r2SCAN run on Y3Zn2Ga7 [Cmmm] finished: bulk modulus B = 80 GPa
r2SCAN run on B2 YZn finished: bulk modulus B = 66 GPa [experiment: bulk modulus = 64.2 GPa (single crystal, from single-crystal elastic constants)]
r2SCAN run on orthorhombic CuKO₄P [Cmce] finished: bulk modulus B = 46 GPa
r2SCAN+rVV10 run on trigonal Te₆Zr₅ [P3̄m1] finished: bulk modulus B = 78 GPa
r2SCAN run on CrRu2Ir5 [Fmm2] finished: bulk modulus B = 330 GPa
r2SCAN run on orthorhombic AlIn₂Pt₃Zr₃ [Amm2] finished: bulk modulus B = 151 GPa
r2SCAN+rVV10 run on monoclinic C₂H₂N₈O₃Pb [C2/c] finished: bulk modulus B = 49 GPa
r2SCAN run on tetragonal InPtSc₂ [P4/mmm] finished: bulk modulus B = 91 GPa
r2SCAN run on tetragonal AgGaHg₂S₄ [I4̄2m] finished: bulk modulus B = 63 GPa
r2SCAN run on rhombohedral Hf₆NS [R3̄] finished: bulk modulus B = 138 GPa
r2SCAN run on hexagonal Hg₂La [P6/mmm] finished: bulk modulus B = 58 GPa
r2SCAN run on orthorhombic Gd₅O₁₂Y₃ [I2₁2₁2₁] finished: bulk modulus B = 144 GPa
r2SCAN run on orthorhombic B₄Ir₃Rh₂Y₂ [Fmmm] finished: bulk modulus B = 219 GPa
r2SCAN run on orthorhombic AgN₂NaO₄ [Fdd2] finished: bulk modulus B = 26 GPa
r2SCAN run on monoclinic Co₅KS₈ [C2/m] finished: bulk modulus B = 84 GPa
r2SCAN run on La3Ag [P4/mmm] finished: bulk modulus B = 29 GPa
r2SCAN run on cubic Mg₂NRh₆ [Fm3̄m] finished: bulk modulus B = 210 GPa
r2SCAN run on hexagonal Au₂NbS₄V [P6̄m2] finished: bulk modulus B = 98 GPa
r2SCAN run on rhombohedral F₁₂In₂OZr₃ [R3̄m] finished: bulk modulus B = 60 GPa
r2SCAN run on Ni5AuAl4 [P4/mmm] finished: bulk modulus B = 179 GPa
r2SCAN run on orthorhombic TiZn₁₆ [Cmcm] finished: bulk modulus B = 96 GPa
r2SCAN+U run on monoclinic BaMnO₇P₂ [P2₁/c] finished: bulk modulus B = 61 GPa
r2SCAN run on orthorhombic LaNRu₂Sb [Cmcm] finished: bulk modulus B = 149 GPa
r2SCAN run on triclinic BaMnS₄Y [P1̄] finished: bulk modulus B = 40 GPa